First-principles data

Crystal; Symmetry; Case; Functional; Remark; Result; observed
Hf₂TiS₆; -; atomically thin sheet; PBE; -; calculated VBM–CBM gap 0.64 eV; -
Zn₄Te₂SSe; P1, triclinic; -; PBEsol; -; ΔE_f -0.53 eV atom⁻¹; -
InBTeF₄; F4̄3m, cubic; -; r2SCAN; doubtful; DOS near E_F (about ±0.2 eV) 0.079 states/eV per atom; -
PtNi2RuAl2; P4mm; -; PBE; -; c-axis resistivity–mean free path product 14.26 10⁻¹⁶ Ω m²; -
FeCo₂NiB₄; Pm, monoclinic; ε_biax = -2% in the (010) plane; PET-OMat-S (machine-learned potential); -; "strain energy 7.745 meV/atom; half-trace of the in-plane stress tensor (compression negative) -8.547 GPa"; -
In₄PAs₃; P4̄3m, cubic; [111] axis strained uniaxially by +0.8%; MS2; -; calculated smallest direct gap 0.180 eV; -
NaFeW₂O₈; P2/c, monoclinic; -; r2SCAN; -; largest on-site spin moment 4.140 μ_B; ordered moment = 4.5 μB (single crystal, for Fe, 1.6 K, single-crystal neutron diffraction)
Ni₄GeSi₃; R3, rhombohedral; ε_biax = -1.2% in the (0001) plane; PBE; -; "DOS near E_F (about ±0.2 eV) 0.372 states/eV per atom; strain energy 2.633 meV/atom; half-trace of the in-plane stress tensor (compression negative) -2.957 GPa"; -
AuAg₂In; Fm3̄m, cubic; -; SCAN; doubtful: it includes the strain energy of another functional's geometry; ΔE_f -0.06 eV atom⁻¹; -
PtPdSe₄; P2₁/c, monoclinic; [001] axis strained uniaxially by -0.8%; PBEsol; -; "lattice constant a 7.818 Å; cell length b 5.737 Å; cell parameter along the c axis 5.817 Å; theoretical density 7.860 g/cm^3; ⟨d_NN⟩ 2.415 Å; shortest Se–X distance (X in the first shell) 2.395 Å"; -
Co₂Cr₃O₈; P6₃mc, hexagonal; -; PBE+U; -; "lattice constant a 5.854 Å; cell parameter along the c axis 9.043 Å"; -
TlGaPAs; Pmm2; +1% uniaxial strain along [001]; PET-MAD-S 1.6 (machine-learned potential); without LO-TO splitting; top zone-centre optical mode 306 cm-1; -
rhombohedral Al₄C₃; R3̄m, rhombohedral; ε_biax = -3% in the (0001) plane; CHGNet 0.3.0 (machine-learned potential); without LO-TO splitting; top zone-centre optical mode 673 cm-1; Al4C3 (R-3m): highest zone-centre phonon = 864 cm⁻¹ (the highest of six Raman-active modes, at room temperature, by Raman spectroscopy, on a powder)
NaVS₂; C2/m, monoclinic; -; r2SCAN; -; total magnetic moment per atom 0.00 μB/atom; -
CoMnCSe; Pmn2₁, orthorhombic; -; MACE-MPA-0 (machine-learned potential); -; "G_VRH 36.59 GPa; polycrystalline Young's modulus (Hill) 96.78 GPa"; -
InGaZnO₄; R3m, rhombohedral; -; PBEsol; doubtful; static dielectric constant ε_0 11.3; -